Simulation summary

formula  symmetry  system  measured  method  remark  result
Li2CaHfF8  I-4  Se substituting for F (next to 1 Hf and 1 Li), 1 in 32  -  DFT (PBEsol)  -  substitution energy 6.86 eV
orthorhombic GaAlBAs3  Imm2  -  -  HSE03  -  calculated VBM–CBM gap 1.23 eV
monoclinic GaAl2N3  C2/m  (100)-oriented surface, film thickness 12.3 Å  GaAl2N3 (alloy, P63mc): band gap 4.87 eV (film, optical transmittance and reflectance)  hybrid DFT (HSE06)  -  calculated direct band gap 3.281 eV
orthorhombic Cd4Se3Te  Amm2  neutral Se vacancy (site 2 of 2), 32 atoms per supercell, pure elements as reference  -  PBEsol+D3  doubtful: it includes the strain energy of another functional's geometry  energy of formation 2.99 eV